DFT results

We ran DFT-PBEsol on Cu3Ni2 in R-3m, rhombohedral (ε = +3% along [0001], all other strain components zero) and found that its calculated band-gap energy is 0.00 eV.
When O6PtSr4 in R-3c, rhombohedral (ε = +2% along [1-100], all other strain components zero) is calculated with SevenNet-0 (machine-learned potential), the E_strain is 2.554 meV atom⁻¹ and the uniaxial stress (+ tensile, − compressive) is 2.645 GPa.
In the lab, unstrained SrTiO3 (Pm-3m) shows a volume of 11.91 Å³/atom (diffraction). We ran DFT-PBE on cubic strontium titanate in Pm-3m, cubic (under uniaxial strain of +1.2% in the [110] direction) and found that its average volume per atom is 12.3 A^3/atom.
We ran DFT-PBEsol on ordered Sn0.4Ge0.2Si0.4 in R3m, rhombohedral ((0001) in-plane biaxial strain of -1%) and found that its electronic density of states near the Fermi level (within about 0.2 eV) is 0.047 states/eV per atom, its E_strain is 2.486 meV atom⁻¹ and its average in-plane normal stress (+ tensile, − compressive) is -1.458 GPa.